1. Ta2WMo6 (C2/m, monoclinic): PET-OMAD-S (machine-learned potential) shear modulus (VRH average) 88.16 GPa, aggregate Young's modulus Y (VRH) 236.4 GPa, νH 0.341, vL (polycrystal) 5.282 km/s, transverse sound velocity vt of the polycrystalline aggregate 2.596 km/s, elastic-constant Debye temperature TD 345.8 K
2. GdPtSi (I41md, tetragonal): DFT (r2SCAN) electronic DOS in a window of about ±0.2 eV centered on the Fermi energy 0.546 states/eV per atom, spin polarization around the Fermi energy 4.68 %, largest on-site spin moment 6.836 μ_B
3. IrCo2Al3 (P4/mmm, tetragonal), neutral iridium on the aluminum site (Ir_Al) (next to 6 Al and 8 Co), cell size N_atoms = 24: DFT-PBEsol electronic DOS in a window of about ±0.4 eV centered on the Fermi energy 0.531 states/eV per atom, spin polarization around the Fermi energy 1.69 %, total magnetization of the cell 3.965 μ_B, largest on-site spin moment 0.522 μ_B
4. Fe2Ni(001) slab (Pnma, orthorhombic), 11.3 Å thick: DFT-PBEsol calculated band gap 0.00 eV
5. ZrFeCo2 (C2/m, monoclinic), neutral cobalt on the iron site (Co_Fe) (site 1 of 2), 36-atom supercell, referenced to the pure elements: r²SCAN+rVV10 (remark: doubtful: it includes the strain energy of another functional's geometry) E_form 0.15 eV
6. BaAu2GeS2Se2 (P21212, orthorhombic): hybrid DFT (HSE06) calculated band gap 1.73 eV
7. Mg2Au4CuSn (R-3m), neutral Au vacancy (14-fold site), 32-atom cell: DFT (LDA) electronic DOS in a window of about ±0.4 eV centered on the Fermi energy 0.296 states/eV per atom
8. NbWGe2Si2(100) slab (C2/m, monoclinic), 8.1 Å thick: optB88-vdW (remark: doubtful: it includes the strain energy of another functional's geometry) surface formation energy 1.58 J m-2
9. TiV5Sn2 (P-4m2, tetragonal), tantalum-for-titanium substitution (Ta_Ti), substitution level 1/4: rMS-RPBEl (remark: doubtful: it includes the strain energy of another functional's geometry) ΔE_sub 0.24 eV
10. CdSnPSb (I212121, orthorhombic), iron-for-tin substitution (Fe_Sn), substitution level 1/8: DFT (r2SCAN) lattice parameter a 6.128 Å, unit cell dimension b 6.201 Å, c lattice constant 12.35 Å, average of the 4 shortest interatomic distances from the doping site 2.469 Å, ΔV_atom/V_atom -2.044 %
11. Hf3Co4Si4 (Immm, orthorhombic), neutral cobalt on the silicon site (Co_Si) (6-fold site), cell size N_atoms = 33: DFT (r2SCAN) mean outward displacement of first-shell atoms from the defect site 0.001 Å, maximum host-atom displacement 0.146 Å
12. ordered CaZn0.5Cd0.5As0.75P0.25 (Pm, monoclinic): PBEsol+D3 (remark: doubtful: it includes the strain energy of another functional's geometry) formation energy -0.73 eV/atom
13. orthorhombic Sb2S3, sheet, 2-layer: rev-vdW-DF2 calculated band gap 1.18 eV [experiment: bulk Sb2S3 (orthorhombic stibnite, Pnma): band gap = 1.7 eV (single crystal, optical absorption)]
14. SrCF (C2/m, monoclinic), silicon-for-carbon substitution (Si_C), substitution level 1/8: mTASK calculated widest gap in the density of states around EF 3.200 eV, calculated energy of the lowest unoccupied state relative to the highest occupied state 3.200 eV
15. CaZnOS(11-20) slab (P63mc, hexagonal), 3.7 Å thick: SevenNet-l3i5 (machine-learned potential) surface formation energy 0.61 J m-2
16. Mg2LaZn2(100) slab (I4/mmm, tetragonal), 8.6 Å thick: DFT (r2SCAN) surface formation energy 0.98 J m-2